{"formula": "ordered Mg0.4Zn0.6S0.6Te0.4", "sg": "No. 160", "xc": "HSEsol", "calculated minimum direct energy gap [eV]": 1.447}
{"formula": "SnGeSi4", "sg": "No. 119", "case": "(100) slab, H-terminated 4.0 Å slab", "xc": "DFT-HSE06", "calculated minimum direct energy gap [eV]": 2.211, "excess energy per unit surface area vs. the bulk and free H2 molecules [J/m²]": 0.160}
{"formula": "ordered Mg0.25Cd0.75Se0.75Te0.25", "sg": "No. 156", "case": "(11-20) slab, slab thickness = 10.9 Å", "xc": "DFT-HSE06", "calculated minimum direct energy gap [eV]": 2.159}
{"formula": "MgCdHgTe3", "sg": "No. 8", "case": "(010) slab, slab thickness = 4.6 Å", "xc": "DFT-r2SCAN", "calculated minimum direct energy gap [eV]": 2.325}
{"formula": "FeSeS", "sg": "No. 198", "case": "(001) slab, slab thickness = 5.5 Å", "xc": "HSE12", "calculated minimum direct energy gap [eV]": 3.432}
{"formula": "ZrO2", "case": "(001) film, about 8 Å thick", "xc": "PBE0@PBE", "calculated minimum direct energy gap [eV]": 6.548}
{"formula": "Pb3Sn2SeTe4", "sg": "No. 139", "case": "(110) slab, slab thickness = 9.5 Å", "xc": "DFT-PBEsol", "calculated minimum direct energy gap [eV]": 0.356}
{"formula": "As2Se3", "sg": "C2/m", "xc": "HSE06@PBE", "calculated minimum direct energy gap [eV]": 1.098, "measured": "As2Se3 (phase not stated): smallest direct gap 2.2 eV (single crystal, optical absorption and photoconduction)"}
{"formula": "RbTlAu2I4", "sg": "No. 23", "case": "(010) slab, slab thickness = 8.5 Å", "xc": "r2SCAN+rVV10", "calculated minimum direct energy gap [eV]": 2.833}
{"formula": "Y3ScC2Se2", "sg": "No. 156", "case": "(11-20) slab, slab thickness = 3.7 Å", "xc": "DFT-HSE06", "calculated minimum direct energy gap [eV]": 1.884}
{"formula": "CdSnWO6", "sg": "No. 102", "case": "(100) slab, slab thickness = 7.3 Å", "xc": "HISS", "calculated minimum direct energy gap [eV]": 4.593}
{"formula": "InSeF", "sg": "No. 12", "case": "2D form, number of layers: 2", "xc": "WC", "calculated minimum direct energy gap [eV]": 1.607}
{"formula": "Rh2O3(II)", "case": "(100) slab, slab thickness = 3.6 Å", "xc": "r2SCAN+SOC", "calculated minimum direct energy gap [eV]": 0.481, "measured": "bulk Rh2O3 (III, Pbca): band gap 1.2 eV"}
{"formula": "Sc2BiSbTe6", "sg": "No. 8", "case": "2D form, number of layers: 2", "xc": "HSEsol", "calculated minimum direct energy gap [eV]": 1.449}
{"formula": "AgCuIn2Se4", "sg": "No. 121", "case": "(100) slab, slab thickness = 8.9 Å", "xc": "HSEsol", "calculated minimum direct energy gap [eV]": 1.051, "measured": "AgCuIn2Se4 (alloy, I-42d): band gap 1.14 eV (film, optical absorption)"}
{"formula": "CdSn4Se5", "sg": "I4/m", "xc": "DFT-HSE06", "remark": "doubtful: the cell's symmetry or starting geometry may have kept it from a lower structure", "calculated minimum direct energy gap [eV]": 0.510, "reciprocal of the direction-averaged inverse hole effective mass [m_0]": 0.228}